First-principles data

Crystal & Space group & System & measured & Method & Remark & Result \\
\hline
AgCd2GaS4 & Pmn21 & Ni substituting for Ga, 1 in 4 & - & r2SCAN meta-GGA & - & substitution energy 2.16 eV \\
Zr6AlTe2 & P31m & tellurium-site bromine (BrTe), 1-in-6 replacement & - & HSE06 hybrid DFT & - & substitution energy 2.13 eV \\
LiNb2O4 & Pnnm & neutral oxygen vacancy (VO) (4-fold site), 28-atom cell, chemical potentials of the pure elements & - & SevenNet-0 (machine-learned potential) & - & formation energy 4.52 eV \\
BaOsF6 & R-3 & (11-20) surface, 7.5 Å thick film & - & HSE06 hybrid DFT & - & largest spin moment on one atom 1.189 μB \\
CsRbIn2O2 & Cm & (010) surface, 5.3 Å thick film & - & HSE03+SOC & doubtful: the cells may differ in a second way, such as a distortion that only some of them made, so their differences needn't come from the stated change & electron affinity 1.99 eV \\
PtTe2 & P-3m1 & - & a = 4.026, c = 5.223 Å (trigonal 1T, single crystal, single-crystal X-ray diffraction) & r2SCAN meta-GGA & - & lattice constant a 4.045 Å; lattice constant c 5.536 Å \\
Ca2Ga2O5 & Ima2 & oxygen-site germanium (GeO) (4-fold site), 1-in-20 replacement & - & DFT (PBEsol) & - & net spin moment of the cell 2 μB; largest spin moment on one atom 0.565 μB \\
HfTiNi2Si2 & R3m & (11-20) surface, 6.0 Å thick film & - & DFT-LDA & - & work function 4.39 eV \\
K5CuSb2 & R-3m & (10-10) surface, 5.1 Å thick film & - & r2SCAN meta-GGA & - & electron affinity 1.80 eV \\
ScAgGa & P-6m2 & - & - & r2SCAN+SOC & - & formation energy -0.48 eV per atom \\
Ba3Sc2TaO9 & P-3m1 & neutral barium vacancy (VBa) (site 2 of 2), 30-atom cell, chemical potentials of the pure elements & - & PET-MAD-S 1.6 (machine-learned potential) & - & formation energy 10.52 eV \\
K2NaGaI4 & P2/m & neutral Ga-on-I antisite (next to 2 Ga, 3 K and 1 Na), 32-atom cell, from the pure elements & - & SCAN & doubtful: it includes the strain energy of another functional's geometry & formation energy 4.48 eV \\
CrAl8 & I4/mmm & (001) surface, 5.9 Å film & - & r2SCAN meta-GGA & - & mean distance to the nearest neighbour 2.771 Å; distance between the film's outermost nuclei 4.048 Å; shortest distance between two atoms 2.728 Å \\
CaBi2ZrO6 & R3 & - & - & r2SCAN meta-GGA & - & theoretical widest gap near the Fermi level 3.614 eV; theoretical gap between filled and empty levels 3.614 eV \\
AcScO3 & Imma & neutral actinium-on-scandium antisite defect (AcSc), 30-atom cell, chemical potentials of the pure elements & - & r2SCAN+rVV10 & - & formation energy 4.72 eV \\
LaYP2 & P4/mmm & neutral phosphorus vacancy (VP) (next to 4 La and 2 Y), cell size N_atoms = 32 & - & HSE06 hybrid DFT & - & density of states within about 0.4 eV of the Fermi level 0.211 states/eV per atom \\
B1 indium nitride & - & neutral interstitial cobalt (Co_{i}), 32-atom cell, chemical potentials of the pure elements & - & r2SCAN meta-GGA & - & formation energy 4.70 eV \\
CaSn2O5 & Cmcm & neutral oxygen vacancy (VO) (4-fold site), cell size N_atoms = 48 & - & AM05 & - & theoretical widest gap near the Fermi level 0.788 eV; theoretical gap between filled and empty levels 0.690 eV \\
In5N2PAs2 & Imm2 & - & - & DFT (PBEsol) & - & lowest optical phonon at the zone centre (negative if imaginary) 45.35 cm⁻¹ \\
Cs2SeCl6 & Fm-3m & (110) surface, 7.3 Å film & - & r2SCAN meta-GGA & - & theoretical smallest direct gap 3.219 eV \\
Bi2S2Se & R-3m & - & - & r2SCAN+D4 & - & electron effective mass 0.20 electron masses \\
NbIr & P4/mmm & Sb substituting for Nb, 1 in 16 & - & r2SCAN-L & doubtful: it includes the strain energy of another functional's geometry & substitution energy 1.02 eV \\
Fe4ZnGa & C2/m & (110) surface, 7.0 Å film & - & HISS & - & work function 4.67 eV \\
B2 CaPd & - & (110) surface, 14.7 Å thick film & - & r2SCAN-L & - & density of states within about 0.2 eV of the Fermi level 0.383 states/eV per atom \\
Cu2Al2SSe3 & C2 & copper-site cobalt (CoCu), doped with 25% cobalt & - & WC & - & theoretical widest gap near the Fermi level 0.239 eV; theoretical gap between filled and empty levels 0.239 eV \\
Mg2Al3InTe8 & Pm & - & - & HSE06 hybrid DFT & - & hole mass (harmonic mean over directions) 0.509 m_e; energy of mixing from MgAl2Te4 and MgIn2Te4 in the Ama2 structure 5.194 meV/atom \\
Sc4Ru3Ga & R-3m & - & - & WC & - & density of states within about 0.2 eV of the Fermi level 0.490 states/eV per atom \\
Hf4Ti4Al15Ga & Imm2 & close dopant pair & - & HSE06 hybrid DFT & doubtful: it includes the strain energy of another functional's geometry & interaction energy of the pair (negative for attraction) 0.033 eV \\
La2OSe2 & Cmcm & - & - & HSE06 hybrid DFT & - & median energy of the optical transitions 5.961 eV \\
Fr2WOCl5 & I4mm & oxygen-site sulfur (SO), 1-in-4 replacement & - & r2SCAN+rVV10 & - & density of states within about 0.4 eV of the Fermi level 0.315 states/eV per atom \\
KGeNO & Pca21 & (100) surface, 11.5 Å film & - & HSE06 hybrid DFT & - & theoretical smallest direct gap 3.669 eV \\
vanadium dioxide(R) & - & vanadium-site tin (Sn_{V}), 1-in-8 replacement & - & DFT (PBEsol) & - & substitution energy 2.71 eV \\